First-principles data

Compound; Symmetry; System; Method; Remark; Result; measured
orthorhombic Si₅C₇; No. 25; P dopant on a Si site (site 4 of 5), 1-in-20 replacement; r²SCAN; -; average DOS within approximately ±0.4 eV of the Fermi level 0.107 states/eV per atom; -
monoclinic MgY₆Ru₅; No. 12; Pd dopant on a Ru site (site 3 of 3), 1-in-10 replacement; r²SCAN; -; substitution energy -1.37 eV; -
Ag6InAl; R-3; -; r2SCAN+SOC; -; calculated E_gap 0.00 eV; -
tetragonal Ti₃Nb₂; No. 139; (001) slab, 7.3 Å thin film; HSE06; -; average DOS within approximately ±0.2 eV of the Fermi level 1.503 states/eV per atom; -
chalcopyrite AgGaS₂; No. 122; Bi dopant on a Ga site, 1-in-8 replacement; DD-r2SCANH; -; "calculated widest gap in the density of states around E_F 2.272 eV; calculated energy gap between occupied and unoccupied states 2.272 eV"; undoped AgGaS2 (I-42d): band gap = 2.7 eV (77 K, photoluminescence excitation)
tetragonal CoCu₃Al₄; No. 123; -; MACE-MPA-0 (machine-learned potential); without LO-TO splitting; ω_max(Γ) 343 cm-1; -
monoclinic Ti₈Ir₂Ga; No. 12; (110) slab, 8.2 Å thin film; MACE-MPA-0 (machine-learned potential); -; surface formation energy 2.04 J/m^2; -
VCr2; Cmcm; (010) surface, 12.2 Å film; r²SCAN; -; work function φ 4.89 eV; -
SrCa5Zn6; Cmmm; (100) surface, 7.8 Å film; BEEF-vdW; -; work function φ 3.25 eV; -
monoclinic MgSc₂Br₆; No. 12; two-dimensional (2D) nanosheet, layer count 1; r2SCAN+D3(BJ); -; cleavage energy E_cl 0.23 J/m^2; -
hexagonal TaSnSe₂; No. 194; -; PBEsol; -; softest optical mode frequency at q = 0 (negative if unstable) 12.03 cm-1; -
orthorhombic K₂H₂AlOF₅; No. 63; Ge dopant on an Al site, 1-in-4 replacement; HSE06; -; "calculated widest gap in the density of states around E_F 4.081 eV; calculated energy gap between occupied and unoccupied states 1.779 eV; total magnetic moment per cell 1 Bohr magnetons; maximum local spin moment 0.297 Bohr magnetons"; -